SevenNet-0 (machine-learned potential) gives Al in P6/mmm, hexagonal a volume of 17 Å³ per atom. In experiments on Al (Fm-3m), the volume is 16.41 Å³/atom (diffraction).

BEEF-vdW predicts that hexagonal LiO in P63/mmc (-1% biaxial strain in the (11-20) plane) has a volume of 8 Å³ per atom. Experimentally, unstrained LiO (P63/mmc) has a volume of 8.37 Å³/atom (diffraction).

HSE06+D3(BJ) gives orthorhombic CuGeO3 (remark: not the ground state) a volume of 12 Å³ per atom. In the lab, it shows a volume of 11.95 Å³/atom (diffraction).

r2SCAN meta-GGA predicts that Sr4O2IBr3 in Cm, monoclinic has a volume of 29 Å³ per atom.

r2SCAN meta-GGA predicts that Nb4Hf in R-3m, rhombohedral has a volume of 19 Å³ per atom.

r2SCAN meta-GGA gives Ni2AuSn2 in P3m1 a volume of 17 Å³ per atom.

DFT (PBEsol) gives Sc5C3N in P63mc, hexagonal a volume of 15 Å³ per atom.

r2SCAN meta-GGA predicts that TiS2 in P42/mnm, tetragonal has a volume of 20 Å³ per atom. Measurements on TiS2 (C2/m) find a volume of 39.12 Å³/atom (diffraction).

optPBE-vdW predicts that AlCuRuPt in P42/mmc, tetragonal has a volume of 14 Å³ per atom.

r2SCAN meta-GGA gives RhMo2Nb3 in P4/mmm, tetragonal a volume of 16 Å³ per atom.

mBEEF predicts that TiRh2Al3 in P4/mmm has a volume of 14 Å³ per atom.

r2SCAN meta-GGA gives CaBaOS in P63mc, hexagonal a volume of 26 Å³ per atom.

HSE06 hybrid DFT predicts that MnPtNi4 in Cmmm (+1.5% uniaxial strain along [100]) has a volume of 13 Å³ per atom.

HSE06 hybrid DFT predicts that InHf2C MAX phase (at 8 GPa) has a volume of 17 Å³ per atom.

rVV10 predicts that trigonal GeSb4Te7 (-0.75% uniaxial strain along [11-20]) has a volume of 33 Å³ per atom.

r2SCAN meta-GGA predicts that KCsH4N2 in Pm, monoclinic has a volume of 16 Å³ per atom.

DFT-LDA gives Ga3Y6Mg2Si in I4mm, tetragonal a volume of 22 Å³ per atom.

MS-PBEl gives SrBaKRbCl6 in R3, rhombohedral a volume of 38 Å³ per atom.

HSE12+SOC predicts that LaNiZnSi in R3m has a volume of 19 Å³ per atom.

vdW-DF2 predicts that PtTa in Pmma, orthorhombic (+2% uniaxial strain along [001]) has a volume of 18 Å³ per atom.

HSEsol predicts that L12 AgCu3 in Pm-3m has a volume of 13 Å³ per atom.

DFT-LDA gives GaRu2W in Fm-3m, cubic a volume of 14 Å³ per atom.

DFT (PBEsol) predicts that Hf5CN4 in I4/m (at 6 GPa) has a volume of 11 Å³ per atom.

SevenNet-0 (machine-learned potential) predicts that MoPbF6 in R-3, rhombohedral has a volume of 19 Å³ per atom.

DFT-LDA gives GaAl3PSb3 in Pm a volume of 26 Å³ per atom.

PET-OMat-S (machine-learned potential) gives AlGaAs2 in Pmn21, orthorhombic a volume of 24 Å³ per atom.

PET-OMAD-S (machine-learned potential) gives In2SbBi in I-42d, tetragonal a volume of 36 Å³ per atom.

WC predicts that Na2Li2SSe in P4mm has a volume of 19 Å³ per atom.

DFT (PBEsol) gives Ni2LaCaSi4 in Amm2, orthorhombic (+2% biaxial strain in the (100) plane) a volume of 17 Å³ per atom.

SevenNet-l3i5 (machine-learned potential) gives ZrHf2CN2 in P3m1, trigonal a volume of 12 Å³ per atom.

PET-MAD-S 1.6+D3(BJ) (machine-learned potential) gives SrBaGe in F-43m, cubic a volume of 39 Å³ per atom.

HSE06 hybrid DFT gives VMnZn in I4mm a volume of 13 Å³ per atom.